Relaxed structures from a DFT study of Si on O's site in MgAl2O4 (Fd-3m)

They can include metastable forms and reference structures, such as a clean host or a free molecule. Learned potentials proposed many of the starting structures, and made any amorphous part.

A periodic cell (Al52Mg26O103Si, charge +5, atomic moments summing to 0.4 μB), relaxed in r2SCAN with forces of up to 0.11 eV/Å left:
182
Lattice="12.1271 4.0424 0 4.0424 0 12.1271 0 -12.1271 4.0424" pbc="T T T"
Mg 0.406 0.092 0.091
Mg 9.12 0.996 1.02
O 10.035 -2.161 1.924
O 1.899 -2.143 1.894
O 4.183 0.142 1.919
O 12.216 0.088 1.871
Al 2.022 -4.066 2.007
Al 8.11 -2.032 2.049
Al 6.125 -0.028 2.016
Al 12.154 1.908 2.012
O 3.907 -4.169 2.134
O 6.199 -1.919 2.134
O 8.02 -0.125 2.135
O 10.287 2.184 2.102
Mg 3.029 -0.99 2.995
Mg 11.117 -1.026 3.042
Mg 7.065 -5.05 3.059
O 2.084 -4.157 3.926
O 7.988 -1.908 3.944
O 6.196 -0.104 3.916
O 12.062 2.188 3.864
O 6.21 -8.185 3.964
Al 8.093 -8.086 4.037
Al 2.013 -6.039 4.024
O 3.888 -5.953 3.96
Al 10.092 -6.042 4.028
O 10.285 -4.186 3.973
Al 4.024 -4.027 4.036
Al 12.159 -4.019 4.008
Al 6.065 -2.016 4.039
Al 8.103 0.005 4.035
Al 10.117 2.031 4.043
O 4.136 -2.116 4.132
O 10.033 0.137 4.143
O 8.236 1.935 4.124
O 4.184 -10.2 4.184
O 1.908 -7.973 4.185
O 10.112 -7.952 4.167
O 8.26 -6.148 4.224
O 12.125 -6.058 4.155
O 5.938 -3.931 4.163
O 12.207 -2.176 4.227
O 1.91 0.148 4.154
Mg 5.016 -7.096 5.022
Mg 9.087 -3.032 5.048
Mg 5.065 0.99 5.023
Mg 13.141 1.045 5.032
Si 12.279 -6.192 5.925
O 4.116 -3.908 5.942
O 8.203 0.134 5.937
O 10.01 1.954 5.929
O 6.058 -10.202 5.957
Al 4.259 -10.131 6.04
O 8.271 -7.89 5.969
O 1.832 -6.166 5.986
O 10.433 -6.154 5.966
O 12.313 -4.366 5.95
O 5.932 -2.117 5.951
Al 4.026 -2.006 6.036
O 3.864 -8.286 6.128
Al 10.098 -8.096 6.078
Al 2.055 -7.955 6.052
O 12.125 -7.959 6.064
Al 7.917 -6.037 6.081
Al 6.016 -4.013 6.06
Al 12.092 -1.831 6.068
Al 10.08 0.047 6.058
Al 14.147 4.038 6.087
O 6.099 -5.959 6.166
O 7.977 -4.172 6.18
O 2.099 -1.878 6.158
O 10.227 -1.923 6.172
O 3.908 -0.084 6.158
O 11.995 -0.034 6.165
Mg 7.134 -9.058 7.081
Mg 3.025 -5.024 7.069
Mg 7.066 -0.988 7.05
Mg 10.956 -4.817 7.317
O 12.316 -6.171 7.763
O 3.871 -10.041 7.885
O 2.094 -8.273 7.897
O 10.28 -8.147 7.937
O 11.993 -1.948 7.934
O 7.972 -5.957 7.954
O 6.135 -4.165 7.964
O 3.902 -1.902 7.971
O 10.204 -0.099 7.956
Al 14.11 1.998 8.042
Al 4.044 -8.095 8.073
Al 12.158 -8.104 8.105
Al 6.018 -6.067 8.088
Al 8.006 -4.006 8.122
Al 10.053 -1.965 8.117
Al 4.037 -0.026 8.056
Al 12.096 0.025 8.095
Al 2.06 -10.115 8.212
O 5.925 -7.992 8.152
O 4.102 -6.211 8.16
O 8.151 -2.096 8.206
O 5.922 0.096 8.202
O 13.991 0.088 8.156
O 12.199 1.925 8.172
O 9.868 -3.833 8.303
Mg 9.087 -7.077 9.106
Mg 5.045 -3.019 9.09
Mg 13.131 -3.032 9.09
Mg 9.113 1.039 9.089
O 4.121 -8.02 9.95
O 13.961 1.83 9.907
O 12.21 -7.889 9.956
O 5.917 -6.196 9.971
O 13.965 -6.136 10.006
O 8.149 -3.927 10.033
O 9.988 -2.11 10.027
O 12.198 0.087 9.98
Al 8.086 -10.086 10.087
Al 6.053 -8.102 10.092
Al 4.018 -6.086 10.089
Al 8.095 -2.014 10.118
Al 6.16 -0.016 10.065
Al 14.111 -0.048 10.072
Al 12.098 2.01 10.079
O 6.166 -10.008 10.187
O 7.96 -8.188 10.206
O 10.229 -5.947 10.209
O 3.911 -4.156 10.193
O 12.009 -4.183 10.197
Al 10.058 -4.009 10.175
O 6.191 -1.914 10.211
O 14.245 -1.937 10.208
O 8.021 -0.099 10.21
O 4.146 0.102 10.153
O 10.228 2.15 10.231
Al 12.094 -6.049 10.306
Mg 14.953 2.887 10.983
Mg 3.035 -9.091 11.131
Mg 11.097 -9.059 11.117
Mg 7.038 -5.081 11.117
Mg 11.123 -1.022 11.147
O 7.973 -9.999 12
O 6.15 -8.216 11.999
O 14.246 -8.182 12.026
O 3.927 -5.981 11.994
O 10.222 -4.16 12.045
O 8.017 -1.92 12.031
O 6.266 -0.135 11.99
O 14.268 -0.107 11.998
O 12.079 2.152 12.02
Al 6.08 -10.116 12.094
Al 8.071 -8.089 12.134
O 12.005 -5.945 12.104
Al 4.034 -4.082 12.083
Al 6.155 -2.062 12.108
Al 14.152 -2.036 12.131
Al 8.123 0.002 12.13
Al 10.162 2.018 12.117
O 4.137 -10.257 12.224
Al 10.065 -6.058 12.181
Al 12.125 -4.028 12.179
O 5.918 -3.925 12.219
O 4.147 -1.976 12.231
O 9.99 -7.957 12.253
O 8.172 -6.176 12.253
O 14.047 -3.965 12.263
O 12.255 -2.151 12.26
O 10.028 0.128 12.252
Mg 5.055 -7.09 13.119
Mg 13.157 -7.064 13.176
Mg 9.104 -3.045 13.172
O 5.948 -10.235 14.027
Al 4.08 -10.112 14.047
O 8.18 -7.986 14.059
O 9.978 -6.173 14.081
O 12.267 -3.953 14.085
Al 10.098 -8.074 14.162
Al 8.065 -6.081 14.166
Al 14.161 -4.042 14.156
O 3.981 -8.256 14.298
O 12.047 -8.177 14.287
O 6.135 -5.967 14.267
O 14.335 -5.976 14.313
Mg 7.069 -9.128 15.173

A periodic cell (Al24Mg12O47Si, charge +5, atomic moments summing to 0.4 μB), relaxed in r2SCAN with forces of up to 0.33 eV/Å left:
84
Lattice="-8.0847 -4.0424 4.0424 -4.0424 4.0424 8.0847 -4.0424 8.0847 -4.0424" pbc="T T T"
Al -4.038 6.041 -2.001
O -5.896 6.243 -1.91
O -4.113 6.241 -0.125
O -5.893 8.026 -0.127
Al -2.056 2.104 0
Al -8.039 4.09 -0.004
Al -6.016 6.094 0.003
O -3.911 1.89 0.124
O -10.078 4.042 0.181
O -6.178 4.163 0.196
O -7.92 5.979 0.165
Mg -7.057 1.047 1.036
Mg -7.059 9.123 1.019
O -3.94 0.099 1.919
O -2.118 1.894 1.918
O -10.214 2.121 1.914
Si -10.222 4.35 1.912
O -8.415 4.26 1.936
Al -2.124 0.033 2.047
Al -4.012 2.014 2.041
O -11.955 4.044 2.047
Al -5.854 4.047 2.046
O -6.111 5.926 1.953
Al -7.9 6.14 2.038
O -8.217 -0.05 2.114
O -5.951 2.177 2.141
O -4.061 3.924 2.144
O -8.251 7.949 2.113
Mg -5.055 -1.044 3.05
Mg -4.992 7.095 3.079
Mg -8.945 2.801 3.204
O -10.198 4.262 3.724
O -8.238 -1.845 3.89
O -10.013 -0.048 3.91
O -5.956 3.945 3.921
O -8.256 6.185 3.875
O -10.017 7.95 3.878
Al -6.037 1.999 4.024
O -4.151 2.143 3.963
Al -8.089 8.118 4.04
Al -8.059 -0.039 4.067
Al -4.023 4.041 4.056
Al -12.135 4.09 4.089
O -7.979 10.104 4.149
Mg -7.969 -3.656 4.156
O -6.143 0.055 4.181
O -7.897 1.812 4.229
O -11.968 5.982 4.211
Al -10.094 6.142 4.231
O -6.19 8.233 4.157
Mg -7.083 5.069 5.046
Mg -11.093 1.046 5.071
Mg -11.11 9.125 5.071
O -6.222 1.905 5.906
O -11.936 4.163 5.949
O -7.971 8.236 5.939
O -7.948 0.057 5.983
Al -6.095 0.133 6.034
O -10.178 5.929 6.018
Al -8.102 1.999 6.093
O -3.91 4.158 6.109
Al -12.125 6.094 6.117
Al -6.057 8.049 6.071
O -9.987 2.18 6.172
O -8.208 3.945 6.173
O -14.039 6.242 6.232
O -5.971 6.192 6.157
O -12.254 8.026 6.237
Al -10.083 4.051 6.275
Mg -5.178 2.907 6.949
Mg -9.08 -1.041 7.073
Mg -9.051 7.096 7.136
O -8.165 2.145 7.977
O -12.255 6.242 8.019
Al -10.086 2.017 8.116
O -9.983 3.925 8.067
Al -8.071 4.044 8.107
Al -14.129 6.038 8.09
O -10.212 0.101 8.19
O -12.003 1.887 8.217
O -6.018 4.157 8.215
Al -10.078 0.031 10.006
O -10.211 1.892 10.01
Al -12.128 2.105 10.072

A periodic cell (Al24Mg12O47Si, charge +4), relaxed in r2SCAN with forces of up to 0.29 eV/Å left:
84
Lattice="-8.0847 -4.0424 4.0424 -4.0424 4.0424 8.0847 -4.0424 8.0847 -4.0424" pbc="T T T"
Al -4.089 6.155 -2.081
O -5.943 6.182 -1.916
O -9.951 4 -0.164
O -4.009 6.23 -0.153
Al -8.016 4.086 -0.139
O -5.955 7.979 -0.11
Al -2.085 2.02 -0.003
Al -6.028 6.081 -0.028
O -3.954 1.943 0.112
O -6.153 4.183 0.123
O -7.95 5.971 0.126
Mg -11.32 5.064 0.773
Mg -7.112 1.049 1.011
Mg -7.083 9.136 0.975
Mg -3.232 4.953 1.153
O -3.947 0.115 1.905
O -2.158 1.95 1.901
O -10.127 2.477 1.934
O -8.01 4.168 1.936
O -6.086 5.969 1.899
Al -2.072 0.037 2.005
Al -4.081 1.999 2.044
Al -6.057 4.001 2.047
Al -7.88 6.17 1.98
O -8.249 -0.08 2.099
O -5.99 2.12 2.136
O -12.286 3.999 2.101
O -8.238 7.973 2.087
O -4.222 3.864 2.192
Si -9.636 4.126 2.274
Mg -5.051 -1.001 3.021
Mg -4.996 7.151 3.026
O -8.217 6.216 3.844
O -9.989 7.972 3.843
O -8.307 -1.818 3.878
O -10.045 0.103 3.875
Mg -9.796 2.151 3.876
O -5.988 3.952 3.928
O -10.071 4.139 3.95
Al -8.047 0.01 4.027
Al -6.093 2.066 4.015
O -4.198 2.128 3.954
Al -12.2 4.11 4.008
Al -8.059 8.166 4.011
Al -4.076 4.037 4.064
O -11.926 5.966 4.09
O -7.932 10.069 4.132
O -6.163 0.078 4.189
O -7.951 1.894 4.173
Al -10.072 6.15 4.152
O -6.14 8.299 4.17
Mg -7.128 5.028 5.018
Mg -11.116 9.153 4.988
O -11.95 4.188 5.871
O -10.167 5.964 5.943
O -7.909 8.304 5.926
O -7.927 0.099 5.959
Al -6.058 0.229 6.037
O -6.179 2.01 5.954
O -10.014 2.163 5.999
O -3.922 4.192 5.957
Al -12.113 6.102 6.028
Al -6.064 7.949 6.015
Al -8.066 2.06 6.075
O -14.011 6.205 6.118
O -12.204 8.006 6.096
O -8.234 3.96 6.178
Al -10.093 4.08 6.158
O -6.017 6.157 6.159
Mg -9.095 -0.99 7.059
Mg -5.058 3.105 7.053
Mg -9.057 7.128 7.067
O -8.239 2.148 7.936
O -12.216 6.232 7.922
O -10.038 3.928 7.979
Al -14.108 6.145 8
Al -10.126 2.033 8.095
Al -8.107 4.064 8.09
O -10.233 0.139 8.15
O -12.026 1.926 8.162
O -6.191 4.168 8.194
Al -10.096 0.044 10.029
O -10.231 1.939 9.99
Al -12.142 2.045 10.056

A periodic cell (Al52Mg26O103Si, charge +4), relaxed in r2SCAN with forces of up to 0.20 eV/Å left:
182
Lattice="12.1271 4.0424 0 4.0424 0 12.1271 0 -12.1271 4.0424" pbc="T T T"
Mg 9.105 1.016 1.007
O 10.023 -2.112 1.9
O 12.342 0.211 1.936
Al 2.051 -4.189 1.981
Al 8.114 -2.026 2.013
O 2.022 -1.569 1.973
Al 6.14 -0.037 2.027
O 4.113 0.103 1.957
Al 12.08 2.082 2
O 3.915 -4.157 2.13
O 6.194 -1.91 2.114
O 8.007 -0.11 2.127
O 10.231 2.127 2.16
Si 2.493 0.075 2.307
Mg 7.106 -5.055 3.008
Mg 11.132 -0.985 3.001
O 6.169 -8.21 3.936
O 3.894 -5.929 3.941
O 11.981 -5.887 3.885
O 10.212 -4.126 3.921
O 2.115 -3.977 3.895
Mg 2.36 -1.922 3.903
O 7.988 -1.903 3.92
O 6.185 -0.105 3.91
O 12.176 2.169 3.92
Al 8.089 -8.082 4.029
Al 2.01 -6.049 4.041
Al 10.079 -6.037 4.023
Al 4.135 -4.062 4.044
Al 12.107 -4.014 4.015
Al 6.089 -2.018 4.027
Al 8.102 -0.01 4.041
O 2.066 0.066 3.984
O 10.019 -7.972 4.148
O 8.197 -6.181 4.144
O 5.993 -3.945 4.142
Al 10.077 2.007 4.061
O 4.158 -10.221 4.176
O 1.918 -7.974 4.189
O 4.208 -2.154 4.163
O 12.252 -2.097 4.158
O 10.04 0.118 4.162
O 8.205 1.9 4.15
Mg 0.792 -11.184 4.831
Mg 5.06 -7.06 5.025
Mg 9.07 -3.041 5.046
Mg 5.045 0.984 5.029
Mg 12.927 0.876 5.199
O 8.197 -7.982 5.943
O 1.905 -6.069 5.944
O 4.182 -3.936 5.943
O 8.198 0.112 5.946
O 6.002 -10.236 5.958
Al 4.219 -10.032 6.026
O 9.998 -6.167 5.951
O 12.272 -3.936 5.953
O 5.992 -2.136 5.953
O 2.127 -1.922 6.008
O 10.023 1.908 5.951
O 3.851 -8.23 6.121
Al 10.061 -8.064 6.055
Al 2.009 -7.869 6.051
Al 8.08 -6.064 6.057
Al 6.097 -4.054 6.064
Al 4.128 -2.035 6.079
Al 12.061 -2.031 6.088
Al 10.062 -0.024 6.098
O 11.962 -8.157 6.181
O 6.167 -5.969 6.163
O 7.981 -4.171 6.174
O 10.186 -1.947 6.187
O 3.919 -0.122 6.172
Al 14.173 4.032 6.166
O 11.931 -0.186 6.258
Mg 7.111 -9.089 7.089
Mg 3.065 -4.999 7.093
Mg 11.115 -5.049 7.074
Mg 7.103 -1.016 7.075
O 3.876 -10.007 7.888
O 2.095 -8.242 7.887
O 3.909 -1.93 7.946
O 10.205 -8.213 7.995
O 7.965 -5.975 7.966
O 6.173 -4.167 7.968
O 12.01 -1.95 7.993
O 10.192 -0.143 8.002
Al 4.051 -8.06 8.085
Al 12.034 -8.055 8.084
Al 6.065 -6.066 8.069
Al 8.089 -4.064 8.084
Al 10.094 -2.051 8.101
Al 4.054 -0.009 8.093
Al 12.097 -0.033 8.134
Al 14.143 1.988 8.109
Al 2.032 -10.052 8.213
O 5.922 -7.996 8.161
O 4.13 -6.189 8.172
O 12.312 -6.2 8.162
O 10 -3.959 8.209
O 8.195 -2.157 8.195
O 5.948 0.102 8.168
O 14.027 0.11 8.188
O 12.243 1.898 8.171
Mg 9.071 -7.067 9.107
Mg 5.073 -3.025 9.068
Mg 13.144 -3.021 9.119
Mg 9.102 1.036 9.059
O 12.305 -7.99 9.942
O 4.12 -7.988 9.966
O 5.942 -6.185 9.98
O 14.081 -6.217 10.005
O 8.193 -3.944 10
O 9.998 -2.149 10.006
Al 6.078 0.021 10.042
O 4.159 0.11 10.002
O 12.242 0.106 10.01
O 14.041 1.899 9.992
Al 8.073 -10.105 10.097
Al 6.057 -8.097 10.091
Al 4.053 -6.05 10.104
Al 12.12 -6.063 10.139
Al 10.108 -4.054 10.111
Al 8.099 -2.037 10.075
Al 14.157 0.003 10.115
Al 12.133 2.018 10.1
O 6.151 -10.002 10.185
O 7.962 -8.202 10.199
O 10.239 -5.979 10.208
O 12.046 -4.181 10.208
O 3.962 -4.124 10.217
O 6.181 -1.893 10.193
O 14.284 -1.896 10.219
O 7.989 -0.098 10.166
O 10.221 2.118 10.214
Mg 3.046 -9.083 11.147
Mg 11.119 -9.078 11.119
Mg 7.066 -5.053 11.106
Mg 11.117 -1.024 11.119
Mg 15.146 3.019 11.091
O 7.964 -9.994 11.994
O 6.161 -8.202 11.993
O 14.246 -8.239 12.029
O 12.033 -5.973 12.013
O 3.977 -5.909 12.025
O 10.225 -4.163 12.015
O 7.987 -1.871 12
O 6.208 -0.065 11.969
O 14.303 -0.078 12.032
Al 8.141 0.015 12.001
O 12.032 2.129 12.014
Al 6.058 -10.106 12.096
Al 8.077 -8.088 12.113
Al 10.106 -6.065 12.132
Al 4.063 -4.004 12.11
Al 12.14 -4.036 12.127
Al 6.106 -1.964 12.055
Al 14.167 -2.006 12.132
Al 10.155 2.02 12.1
O 4.142 -10.233 12.226
O 9.992 -7.972 12.232
O 8.178 -6.172 12.242
O 14.055 -3.914 12.226
O 12.258 -2.122 12.228
O 6.013 -3.84 12.296
O 4.215 -2.065 12.267
O 9.988 0.11 12.26
Mg 5.052 -7.098 13.109
Mg 9.095 -3.021 13.131
Mg 13.137 -7.08 13.158
O 5.95 -10.207 14.018
O 8.191 -7.981 14.041
O 9.994 -6.179 14.048
O 12.255 -3.924 14.025
Al 4.031 -10.083 14.112
Al 10.107 -8.095 14.14
Al 8.111 -6.094 14.141
Al 14.154 -4.025 14.135
O 3.937 -8.172 14.245
O 14.255 -5.938 14.24
O 12.015 -8.206 14.255
O 6.157 -5.984 14.282
Mg 7.069 -9.099 15.149

A periodic cell (Al24Mg12O47Si, charge +3, atomic moments summing to 0.5 μB), relaxed in r2SCAN with forces of up to 0.16 eV/Å left:
84
Lattice="-8.0847 -4.0424 4.0424 -4.0424 4.0424 8.0847 -4.0424 8.0847 -4.0424" pbc="T T T"
Al -4.063 6.085 -2.075
O -5.951 6.167 -1.902
O -9.957 3.953 -0.222
Al -8.057 4.075 -0.115
O -4.024 6.212 -0.13
O -5.961 7.971 -0.098
Al -2.07 2.066 -0.006
Al -6.034 6.069 -0.025
O -3.95 1.946 0.119
O -6.187 4.171 0.146
O -7.953 5.977 0.136
Mg -11.394 4.843 0.699
Mg -7.105 1.048 1.018
Mg -7.078 9.148 0.973
O -3.95 0.112 1.903
O -2.157 1.942 1.91
O -10.221 1.953 1.867
O -6.096 5.977 1.901
Al -2.073 0.021 2.01
Al -4.073 2.008 2.042
O -8.033 4.216 1.972
Al -7.88 6.244 2.004
O -8.213 -0.09 2.114
O -5.987 2.141 2.134
O -12.321 3.945 2.121
Al -6.066 4.026 2.057
O -8.233 8.021 2.093
O -4.218 3.886 2.185
Si -9.63 4.531 2.355
Mg -5.059 -1.01 3.031
Mg -4.987 7.142 3.013
Mg -9.763 2.194 3.728
O -8.265 -1.843 3.906
O -10.017 0.069 3.921
O -4.194 2.143 3.948
O -5.984 3.966 3.937
O -8.169 6.262 3.905
O -9.993 8.024 3.852
Al -8.041 -0.002 4.037
Al -6.095 2.067 4.011
Al -12.199 4.097 4.005
O -10.064 4.165 3.981
Al -8.058 8.172 4.02
Al -4.071 4.05 4.063
O -11.929 5.968 4.099
O -6.166 8.243 4.096
O -7.971 10.07 4.106
O -6.156 0.097 4.18
O -7.95 1.897 4.162
Al -10.064 6.234 4.16
Mg -7.089 5.082 5.049
Mg -11.124 9.162 5.002
Mg -11.266 0.922 5.194
O -6.189 1.991 5.936
O -11.943 4.179 5.868
O -10.174 5.973 5.944
O -7.991 8.234 5.908
O -7.93 0.111 5.962
Al -6.06 0.194 6.035
O -9.997 2.182 5.996
O -3.929 4.198 5.96
Al -12.118 6.091 6.034
Al -6.068 8.092 6.001
Al -8.074 2.063 6.056
Al -10.08 4.089 6.133
O -14.002 6.187 6.111
O -12.193 7.995 6.099
O -8.213 3.977 6.173
O -5.99 6.228 6.173
Mg -5.085 3.087 7.027
Mg -9.081 -1 7.051
Mg -9.08 7.122 7.089
O -8.229 2.158 7.928
O -12.208 6.215 7.926
O -10.025 3.94 7.969
Al -14.111 6.099 8.039
O -10.226 0.136 8.144
Al -10.116 2.041 8.093
Al -8.095 4.074 8.082
O -12.014 1.929 8.16
O -6.177 4.183 8.189
Al -10.089 0.023 10.026
O -10.218 1.931 9.978
Al -12.142 2.067 10.064

A periodic cell (Al52Mg26O103Si, charge +3, atomic moments summing to 0.5 μB), relaxed in r2SCAN with forces of up to 0.11 eV/Å left:
182
Lattice="12.1271 4.0424 0 4.0424 0 12.1271 0 -12.1271 4.0424" pbc="T T T"
Mg 9.109 1.008 1.007
O 1.91 -2.115 1.885
O 10.005 -2.123 1.899
O 12.24 0.117 1.888
Al 2.028 -4.05 1.958
Al 8.103 -2.022 2.015
Al 6.124 -0.016 2.043
O 4.075 0.163 1.988
Al 12.101 1.997 1.992
O 3.933 -4.152 2.128
O 6.183 -1.894 2.123
O 7.998 -0.104 2.13
O 10.222 2.109 2.168
Si 2.47 0.489 2.355
Mg 7.1 -5.055 3.016
Mg 11.112 -1.01 3.014
Mg 2.403 -1.856 3.73
O 6.176 -8.202 3.939
O 3.902 -5.919 3.94
O 12.009 -5.907 3.904
O 10.227 -4.133 3.929
O 2.131 -3.989 3.923
O 7.985 -1.899 3.923
O 6.185 -0.095 3.92
O 12.159 2.155 3.934
Al 8.095 -8.084 4.03
Al 2.009 -6.004 4.024
Al 10.095 -6.038 4.03
Al 4.121 -4.054 4.041
Al 12.132 -4.024 4.027
Al 6.085 -2.014 4.034
Al 8.101 -0.002 4.046
O 2.059 0.104 3.992
O 10.039 -7.977 4.146
O 8.209 -6.182 4.144
O 5.993 -3.94 4.148
Al 10.094 2.002 4.063
O 4.163 -10.201 4.191
O 1.931 -7.952 4.182
O 4.211 -2.145 4.166
O 12.248 -2.103 4.161
O 10.026 0.113 4.167
O 8.208 1.907 4.161
Mg 0.68 -11.419 4.712
Mg 5.074 -7.029 5.014
Mg 9.081 -3.036 5.042
Mg 5.066 1.002 5.051
Mg 12.99 0.901 5.194
O 8.206 -7.982 5.94
O 1.905 -6.062 5.94
O 6.016 -10.21 5.966
Al 2.026 -7.87 6.046
O 10.009 -6.18 5.952
O 4.186 -3.93 5.951
O 12.285 -3.928 5.959
O 5.99 -2.128 5.956
O 2.145 -1.891 6.013
O 8.195 0.118 5.953
O 10.019 1.912 5.956
Al 4.242 -9.944 6.055
O 3.889 -8.161 6.145
Al 10.068 -8.092 6.065
Al 8.094 -6.061 6.058
Al 6.099 -4.044 6.064
Al 4.116 -2.027 6.071
Al 12.075 -2.02 6.078
Al 10.068 -0.018 6.091
O 11.944 -8.212 6.196
O 6.184 -5.959 6.166
O 7.992 -4.165 6.171
O 10.193 -1.939 6.18
O 11.942 -0.163 6.234
O 3.931 -0.105 6.176
Mg 7.126 -9.074 7.103
Mg 11.132 -5.054 7.062
Mg 3.065 -5.001 7.088
Mg 7.105 -1.017 7.081
O 2.121 -8.166 7.91
O 3.95 -9.929 7.97
O 10.207 -8.212 8.005
O 7.981 -5.966 7.966
O 6.188 -4.157 7.969
O 3.91 -1.923 7.951
O 12.007 -1.932 7.981
O 10.192 -0.133 7.992
Al 12.046 -8.061 8.078
Al 4.077 -8.022 8.103
Al 6.081 -6.05 8.076
Al 8.103 -4.057 8.081
Al 10.1 -2.044 8.095
Al 4.058 -0.004 8.095
Al 12.092 -0.02 8.114
Al 14.137 1.998 8.087
Al 2.052 -9.953 8.229
O 5.951 -7.968 8.175
O 4.152 -6.162 8.181
O 12.318 -6.182 8.173
O 10.015 -3.956 8.201
O 8.206 -2.154 8.194
O 5.952 0.103 8.174
O 14.017 0.116 8.169
O 12.235 1.909 8.159
Mg 9.078 -7.064 9.11
Mg 5.067 -3.035 9.075
Mg 13.121 -3.003 9.115
Mg 9.104 1.033 9.067
O 12.312 -7.979 9.941
O 4.136 -7.964 9.979
O 5.949 -6.175 9.982
O 14.085 -6.186 10.014
O 8.21 -3.95 9.994
O 10.007 -2.148 10.002
Al 6.091 -0.007 10.045
O 4.158 0.109 10.014
O 12.222 0.108 9.995
O 14.017 1.893 9.967
Al 8.082 -10.097 10.108
Al 6.067 -8.079 10.106
Al 12.124 -6.059 10.134
Al 4.047 -6.043 10.105
Al 10.115 -4.052 10.108
Al 8.102 -2.041 10.086
Al 14.139 -0.005 10.099
Al 12.122 2.021 10.09
Al 2.058 -12.116 10.191
O 6.164 -9.987 10.205
O 7.971 -8.191 10.213
O 10.243 -5.977 10.21
O 12.046 -4.176 10.21
O 3.929 -4.134 10.197
O 6.193 -1.919 10.186
O 14.265 -1.902 10.204
O 8.005 -0.105 10.177
O 10.216 2.126 10.218
Mg 11.12 -9.066 11.108
Mg 7.079 -5.061 11.098
Mg 11.104 -1.012 11.127
Mg 15.117 2.991 11.057
Mg 3.064 -9.064 11.157
O 6.212 -0.116 11.93
O 7.97 -9.986 12.007
O 6.164 -8.187 12.011
O 14.251 -8.223 12.024
O 12.033 -5.971 12.014
O 3.94 -5.938 12.003
O 10.228 -4.161 12.017
O 7.992 -1.891 12.005
O 14.267 -0.095 12.004
Al 8.11 0.005 12.034
O 12.032 2.127 12.011
Al 6.067 -10.097 12.113
Al 8.08 -8.079 12.127
Al 10.107 -6.062 12.137
Al 4.039 -4.035 12.1
Al 12.135 -4.038 12.131
Al 6.094 -2.03 12.089
Al 14.152 -2.012 12.122
Al 10.146 2.025 12.105
O 4.15 -10.229 12.235
O 9.997 -7.97 12.239
O 8.191 -6.17 12.238
O 5.956 -3.921 12.21
O 14.044 -3.921 12.231
O 4.161 -2.083 12.225
O 12.243 -2.125 12.229
O 9.97 0.114 12.281
Mg 5.059 -7.053 13.126
Mg 9.099 -3.02 13.14
Mg 13.141 -7.071 13.157
O 5.959 -10.217 14.024
O 8.186 -7.967 14.047
O 9.994 -6.174 14.05
O 12.248 -3.926 14.032
Al 4.046 -10.08 14.121
Al 10.102 -8.082 14.146
Al 8.09 -6.059 14.139
Al 14.156 -4.026 14.141
O 3.948 -8.172 14.25
O 14.267 -5.939 14.248
O 12.019 -8.201 14.257
O 6.158 -5.919 14.274
Mg 7.066 -9.095 15.159

A periodic cell (Al24Mg12O47Si, charge +5, net moment 1 μB), relaxed in HSE06:
84
Lattice="-8.0847 -4.0424 4.0424 -4.0424 4.0424 8.0847 -4.0424 8.0847 -4.0424" pbc="T T T"
Al -4.043 6.098 -2.052
O -5.882 6.253 -1.921
O -5.864 8.03 -0.16
Al -8.009 4.117 -0.052
O -4.01 6.244 -0.142
Al -2.067 2.097 0
Al -6.003 6.104 -0.01
O -3.922 1.918 0.117
O -6.151 4.189 0.149
O -7.903 6.013 0.113
O -9.982 4.022 0.192
Mg -7.115 1.076 1.037
Mg -7.049 9.135 0.979
O -3.946 0.108 1.894
O -2.149 1.932 1.91
O -10.125 2.275 1.925
O -8.216 4.245 1.901
O -6.112 5.96 1.917
Al -2.123 0.051 2.028
Si -9.95 4.04 1.991
Al -7.924 6.156 1.992
O -8.243 -0.068 2.096
Al -4.07 2.015 2.05
O -5.977 2.156 2.133
O -11.885 4.01 2.081
Al -6.037 4.027 2.062
O -8.233 7.988 2.086
O -4.2 3.882 2.189
Mg -5.069 -1.016 3.045
Mg -4.993 7.127 3.038
O -10.117 4.214 3.76
O -8.281 -1.784 3.893
O -10.042 0.096 3.889
Mg -9.736 2.244 3.856
O -5.973 3.957 3.943
O -8.222 6.234 3.853
O -9.995 7.993 3.857
Al -8.035 0.017 4.042
Al -6.094 2.05 4.005
O -4.18 2.147 3.97
Al -12.106 4.136 4.02
Al -8.072 8.149 4.005
Al -4.074 4.042 4.055
O -11.933 6.003 4.146
Al -10.063 6.151 4.137
O -7.926 10.123 4.134
O -6.161 0.104 4.163
O -7.94 1.902 4.166
O -6.156 8.279 4.151
Mg -7.832 -3.538 4.262
Mg -7.135 5.054 5.016
Mg -11.108 9.159 5.034
Mg -11.281 0.933 5.19
O -6.218 1.946 5.911
O -11.934 4.195 5.896
O -10.155 5.96 5.946
O -7.929 8.288 5.916
O -7.948 0.117 5.956
Al -6.081 0.156 6.017
O -10.005 2.206 6
Al -6.06 7.998 6.025
Al -8.077 2.041 6.069
O -3.886 4.202 6.117
Al -12.101 6.12 6.054
O -8.22 3.967 6.2
Al -10.091 4.1 6.225
O -6.008 6.186 6.162
O -14.022 6.265 6.171
O -12.251 8.051 6.181
Mg -9.063 -1.011 7.038
Mg -5.139 2.964 6.96
Mg -9.045 7.121 7.088
O -8.216 2.16 7.949
O -12.22 6.251 7.936
O -10.03 3.933 8.022
Al -14.087 6.079 8.026
O -10.236 0.133 8.14
Al -10.113 2.042 8.111
Al -8.104 4.067 8.093
O -12.018 1.902 8.193
O -6.005 4.187 8.23
Al -10.071 0.049 9.96
O -10.22 1.914 9.995
Al -12.142 2.101 10.066
